{"compound": "Sn2Zn5S7", "space_group": "R3m", "method": "PBEsol", "lowest optical phonon at the zone centre (negative if imaginary) [cm⁻¹]": -38.45}
{"compound": "cubic Fr2KGaCl6", "space_group": "Fm-3m", "method": "SCAN", "volume [Å³/atom]": 30.8}
{"compound": "hexagonal Ni6ZnGe", "space_group": "P-6m2", "method": "r2SCAN", "density of states within about 0.2 eV of the Fermi level [states/eV per atom]": 0.872, "spin polarisation near the Fermi level [%]": -60.82, "largest spin moment on one atom [μB]": 0.315}
{"compound": "orthorhombic In5GaAs3Sb3", "space_group": "Pmm2", "method": "LDA", "remark": "doubtful: it includes the strain energy of another functional's geometry", "formation energy [eV/atom]": -0.12}
{"compound": "rock-salt GeSe", "space_group": "Fm-3m", "observed": "GeSe (Pnma): formation enthalpy = -50.3 kJ/mol (298.15 K, fluorine combustion calorimetry)", "method": "TM", "remark": "doubtful: it includes the strain energy of another functional's geometry", "formation energy [eV/atom]": -0.19}
{"compound": "orthorhombic InGaAlN3", "space_group": "Pmm2", "system": "ordered Pmm2 structure with 20% unlike-atom pairs", "method": "MACE-MPA-0 (machine-learned potential)", "energy relative to the Pmm2 order with 60% unlike pairs [meV/atom]": 4.621}
{"compound": "massicot (lead monoxide)", "system": "biaxially strained by +1.2% in the (100) plane", "observed": "unstrained PbO (P4/nmm): smallest direct gap = 2.84 eV (300 K, optical absorption)", "method": "HSE06", "calculated smallest direct gap [eV]": 3.249}
{"compound": "rhombohedral HfPd4Sn3", "space_group": "R-3m", "method": "r2SCAN", "formation energy [eV/atom]": -0.49}